First-principles data

## L12 Cu3Ag in Pm-3m
r²SCAN results
average linear thermal expansion coefficient at 100 K: 12.2 10⁻⁶/K
average linear thermal expansion coefficient at 200 K: 16.0 10⁻⁶/K
average linear thermal expansion coefficient at room temperature: 16.9 10⁻⁶/K
average linear thermal expansion coefficient at 400 K: 17.3 10⁻⁶/K
average linear thermal expansion coefficient at 500 K: 17.5 10⁻⁶/K
average linear thermal expansion coefficient at 700 K: 17.6 10⁻⁶/K

## CuAu-ordered CuInS2 in P-4m2
r²SCAN results
average linear thermal expansion coefficient at 1000 K: 10.1 10⁻⁶/K
average linear thermal expansion coefficient at 1300 K: 10.1 10⁻⁶/K

## B-V2O5 in C2/c, monoclinic
r²SCAN results
average linear thermal expansion coefficient at 100 K: 3.6 10⁻⁶/K
average linear thermal expansion coefficient at 200 K: 6.9 10⁻⁶/K
average linear thermal expansion coefficient at room temperature: 8.3 10⁻⁶/K
average linear thermal expansion coefficient at 400 K: 8.9 10⁻⁶/K
average linear thermal expansion coefficient at 500 K: 9.3 10⁻⁶/K
average linear thermal expansion coefficient at 700 K: 9.7 10⁻⁶/K
experimental value: V2O5 (Pmmn): linear thermal expansion coefficient 17.2 10⁻⁶/K (303 to 902 K, X-ray powder diffraction)

## wurtzite InAs in P63mc
r²SCAN+rVV10 results
average linear thermal expansion coefficient at 1000 K: 5.5 10⁻⁶/K
average linear thermal expansion coefficient at 1300 K: 5.5 10⁻⁶/K